Simulation summary

Within DFT-r2SCAN, Hf3ZnC2 (space group P63/mmc) is found to have a V/N of 15.1 Å3/atom.

Within r²SCAN+rVV10, CsVS3 (space group Immm) is found to have a net magnetic moment μ of 0.00 μB per atom.

MoSn15Ge32Si16 (space group P-4) was studied in DFT-r2SCAN, where its heat of formation equals 0.08 eV per atom.

Within DFT-r2SCAN, SmCoGe₂(010) (space group Cmcm, No. 63) is found to have a ΔE_ads of undissociated CH₄ at the r²SCAN level of -0.15 eV.

The (11-1) surface of RhBi2 (space group P21/c) was studied in r²SCAN+rVV10, where its γ_surf equals 1.06 J/m².

Mg₃In₄(061) (space group Cmmm, No. 65) was studied in r²SCAN+rVV10, where its γ_surf equals 0.66 J/m².

KSrPaZrO₆ (space group P2₁, No. 4) was studied in DFT-r2SCAN, where its V/N equals 15.0 Å3/atom.

Within DFT-r2SCAN, HfV₂N₃(001) (space group Immm, No. 71) is found to have an electron work function of 2.91 eV.

Within DFT-r2SCAN, a neutral vacancy on the O sublattice in Ni₂Th₇O₁₂ (space group I4/mmm, No. 139) is found to have a vacancy-induced change in total magnetic moment of 0.00 Bohr magnetons.

Within r²SCAN+U, V3As2O9 (space group P4bm) (remark: the magnetic order is undecided) is found to have an energy by which FM order is favored over the best competing order of -6 meV per magnetic atom.

LiCoP(101) (space group Pnma, No. 62) (slab: large) was studied in RPBE, where its Ead of C using RPBE equals 2.63 eV, its Ead of O using RPBE equals -0.49 eV and its ΔE_C* − ΔE_O* (RPBE) equals 3.12 eV.

Within DFT-r2SCAN, a neutral O vacancy in PbCd2HfO6 (space group R3) (O-rich) is found to have a formation energy E_f of 2.11 eV.

K₂Br (space group P6₃/mmc, No. 194) was studied in r²SCAN+rVV10, where its shear modulus equals 3 GPa and its elastic modulus (E) equals 8 GPa.

Zn₁₂As₇Te₂(511) (space group C2/m, No. 12) was studied in DFT-r2SCAN, where its electron work function equals 5.36 eV.

Nb₄CoGa(112) (space group P4/mcc, No. 124) (ISPIN = 1) was studied in DFT-r2SCAN, where its γ_surf equals 2.50 J/m².

Al₂Si₂O₇ (space group P2₁/c, No. 14) was studied in DFT-HSE06, where its computed energy gap equals 7.16 eV.

Within DFT-r2SCAN, interstitial H in kyanite (Al2SiO5) (space group P-1) is found to have a binding energy Eb of one inserted H atom of -3.27 eV, a relaxation volume of one H interstitial of 2.9 Å^3 and a Δμ_tot of the cell upon incorporation of a single H atom of 1 Bohr magnetons.

K₂SnCl₃F (space group Cc, No. 9) was studied in DFT-r2SCAN, where its V/N equals 27.5 Å3/atom.

SrNd₂Ga₂O₇ (space group Cmcm, No. 63) was studied in DFT-r2SCAN, where its shear modulus equals 81 GPa and its elastic modulus (E) equals 209 GPa.

CsSc₁₉C₁₄ (space group I4/m, No. 87) was studied in a learned potential, on a structure that the potential relaxed and DFT didn't, where its equilibrium volume V0 from ML force field relaxation only (no DFT relaxation) equals 15.74 Å3/atom, its ΔEf with both energy and relaxation from an ML potential instead of DFT equals -0.505 eV per atom and its ML-potential decomposition energy (negative if stable, structure relaxed by the potential and not by DFT) equals 118 meV per atom.

In₂GaAlAs₄ (space group I4̄, No. 82) was studied in an optimally tuned hybrid with spin-orbit coupling, where its computed energy gap equals 1.13 eV.

Within r²SCAN+rVV10, ZnAlSe₂ (space group P3̄m1, No. 164) is found to have a heat of formation of -0.76 eV per atom.

Within DFT-r2SCAN, CaPtGe2Te6 (space group R-3m) is found to have a net magnetic moment μ of 0.00 μB per atom.

TeSe2 (space group P-3m1) was studied in r²SCAN+D4, where its compression modulus equals 28 GPa.

KNa₇(C₂O₄)₄ (space group P1, No. 1) was studied in r²SCAN+rVV10, where its volumetric mass density equals 2.42 g/cm^3.

Within DFT-r2SCAN, Ga₃₃O₄₇ (space group Pm, No. 6) is found to have a volumetric mass density of 5.83 g/cm^3, a ΔE vs. competing phases of 29 meV per atom, a cohesive energy of 4.86 eV per atom and a density of states at the Fermi level of 0.01 per eV per atom.

TiP-type ZrAs (space group P6₃/mmc, No. 194) was studied in DFT-r2SCAN, where its V/N equals 20.5 Å3/atom. Experimentally, ZrAs (P63/mmc) has a volume of 20.16 Å³/atom (diffraction).

Within HSEsol, Mg3Hg4Cd8SnS16 (space group Pm) is found to have a heat of formation of -0.73 eV per atom.

Within DFT-r2SCAN, Ni₂GaSi₃ (space group P4̄m2, No. 115) is found to have a volumetric mass density of 5.65 g/cm^3, a ΔE vs. competing phases of -2 meV per atom, a cohesive energy of 4.74 eV per atom and a density of states at the Fermi level of 0.17 per eV per atom.

Ru₂AlGe₂(110) (space group I4/mmm, No. 139) was studied in DFT-r2SCAN, where its γ_surf equals 0.97 J/m².

Within DFT-r2SCAN, Sr₅Hf₂N₆ (space group C2/m, No. 12) is found to have a V/N of 19.3 Å3/atom.

TiCoGe₂ (space group Pbam, No. 55) was studied in DFT-r2SCAN, where its compression modulus equals 154 GPa.